Computed values

| crystal | space group | system | theory | remark | result | measured |
|---|---|---|---|---|---|---|
| melonite (nickel ditelluride) | - | (10-10) surface plane, 6.6-Å-thick slab | GGA-PBE | - | work function 5.0 eV | NiTe2 (P-3m1): work function 4.5 eV (single crystal, (0001) face, 300 K, low-energy cutoff in two-photon photoemission) |
| CuScS2 | P3m1, #156 | - | GGA-PBEsol | - | volume 18 Å³/atom | volume 18.40 Å³/atom (diffraction) |
| Ta2NbC3 | Immm | - | PET-OMat-S (machine-learned potential) | - | bulk modulus 307 GPa | - |
| tetragonal barium tetrafluorostannate | - | Ga_Sn defect, site fraction 1/4 | PBE0@PBE | - | computed gap between filled and empty levels 2.639 eV; net spin moment of the cell 1 μB; largest spin moment on one atom 0.330 μB | - |
| InGa3P2As2 | Fmm2 | - | SevenNet-0 (machine-learned potential) | - | bulk modulus 65 GPa | - |
| Nb3CN2 | P-6m2, #187 | P_C defect, site fraction 1/4 | GGA-PBEsol | doubtful: the average over energy may be far from the value at the Fermi level itself, and can even change the other way | density of states within about 0.4 eV of the Fermi level 0.370 states/eV per atom | - |
| SnGeSi6O16 | C2, #5 | - | GGA-PBEsol | - | electron effective mass 0.86 m_e | - |
| Zr (zirconium) | - | (111)-oriented slab, thickness of about 10 Å, with substitution of the outermost Zr by Ti | GGA-PBEsol | - | mean distance to the nearest neighbour 2.881 Å; height between the outermost atoms 7.119 Å; distance from a replaced site to the nearest atom of the rest of the film 2.881 Å | - |
| SnSrS3 | Pnma, #62 | (010) surface plane, 5.8-Å-thick slab | HSE06@PBE | - | computed band gap 2.6 eV | - |
| Mo2Ti2ZrHfN6 | Pm, #6 | - | MACE-MPA-0 (machine-learned potential) | - | shear modulus (Hill average) 98.88 GPa; Young's modulus (Hill average) 261.4 GPa; highest zone-centre vibration of the computed cell 537.9 cm⁻¹; energy of mixing from ZrTiMoN3 and HfTiMoN3 in the Pm structure 2.288 meV/atom; Poisson's ratio (Hill average) 0.322; longitudinal speed of sound in a polycrystal 6.739 km/s | - |
| Ga2S3 (gallium(III) sulfide) | R-3c, #167 | (11-20) surface plane, 9.3-Å-thick slab | PET-MAD-S 1.6+D3(BJ) (machine-learned potential) | - | surface energy 0.6 J/m2 | - |
| NaBiS2 (sodium bismuth sulfide) | Fdd2, #43 | (100) surface plane, 10.2-Å-thick slab | PBE+D3(BJ) | - | electron affinity 3.9 eV | - |